CdZn3O4 (P3m1); hybrid DFT (HSE06); calculated widest gap near the Fermi level 1.655 eV; calculated gap between filled and empty levels 1.655 eV [measured: CdZn3O4 (alloy, P63mc): band gap = 2.46 eV (film, near-band-edge luminescence)]
Ge2P3Si (Cm), free-standing 2D crystal, 2 layers; HSE06@PBE; calculated band gap 1.41 eV
(11-20)-oriented α-germanium telluride surface, 10.4 Å film; LAK (remark: doubtful: it includes the strain energy of another functional's geometry); surface energy 0.27 J/m²
(001)-oriented alpha-cristobalite germania surface (P41212), 18.0 Å film; HSE06@PBE; ionization potential 9.39 eV
Cd4ZnTe5 (Imm2), (100) surface, 4.6 Å film; DFT (PBE); mean distance to the nearest neighbour 2.715 Å; distance between the film's outermost nuclei 2.938 Å; shortest distance between two atoms 2.592 Å
(11-20)-oriented Al2AsInP2 surface (P3m1), 4.0 Å film; DFT (r2SCAN) (remark: doubtful: it includes the strain energy of another functional's geometry); surface energy 0.67 J/m²
HfMoS4Se4W2 (Pm); PBE+D3(BJ); volume 19.3 Å³ per atom
(100)-oriented SeTe2Zn3 surface (Imm2), 6.3 Å film; HSE06@PBE; calculated band gap 2.48 eV